Crystal	Space group	experiment	Method	Result
MgB4O6F2	P41212	-	r2SCAN+rVV10	total magnetic moment per atom 0.00 Bohr magnetons per atom
Ca5CAs2	Pmc21	-	r2SCAN+rVV10	density ρ 3.01 g/cm³; signed distance to the hull of all other phases (positive above) 85 meV atom⁻¹; cohesive energy of the solid 3.97 eV/atom
ordered BaZr0.25Ti0.75B2O6	R-3c	-	r2SCAN+rVV10	formation energy -3.12 eV/atom
BaSrIn2Se5	Cc	-	r²SCAN	formation energy -1.42 eV/atom
Mg5(BO3)3F	Pnma	-	HSE06	calculated minimum vertical gap between the valence and conduction bands 7.56 eV
RbFeO2	P42/ncm	RbFeO2 (Pbca): ordered moment = 3.925 μB (for Fe, neutron powder diffraction)	r2SCAN+U	largest local moment 3.67 μB; μ_0M 0.00 T; energy of the lowest non-ferromagnetic order relative to the ferromagnetic state -311.5 meV per magnetic atom
ZrV2H	C2	-	r²SCAN	formation energy -0.18 eV/atom
AgTaSb2Te6	Cm	-	r2SCAN+rVV10	largest local moment 0.31 μB; μ_0M 0.00 T; abs(P(E_F)) 0.00 %; energy of the lowest non-ferromagnetic order relative to the ferromagnetic state -8 meV per magnetic atom
CoMnFeCrN4	I-4	-	r²SCAN	volume 10.7 Å³ per atom
Ti2FePd	Fm-3m	-	r²SCAN	bulk modulus B_0 148 GPa
LuCuO3	Pnma	-	HSE06	formation energy -2.00 eV/atom
SrHf2CoP4	Cmmm	-	r²SCAN	density ρ 6.59 g/cm³; signed distance to the hull of all other phases (positive above) 129 meV atom⁻¹; cohesive energy of the solid 5.16 eV/atom; D(E_F) 0.27 per eV per atom
Al2VO4	I-42d	-	HSE06	calculated E_gap 2.45 eV
LiTa12O12	Pmm2	-	r²SCAN	volume 12.1 Å³ per atom
Ca2SnS4	P-1	-	r2SCAN+rVV10	shear modulus 25 GPa; modulus of elasticity in tension 65 GPa
WMo	Fd-3m	-	PBEsol+DMFT at 600 K with a fixed double counting, paramagnetic	DMFT spectral gap in the paramagnetic state 0.0 eV; DMFT mass enhancement 1.05; coefficient of the T-linear electronic heat capacity per formula unit in DMFT 2.8 mJ/(mol K²); largest unscreened (instantaneous) local moment along one axis within DMFT 1.73 μB; largest long-time local moment (z component, paramagnetic DMFT) 0.05 μB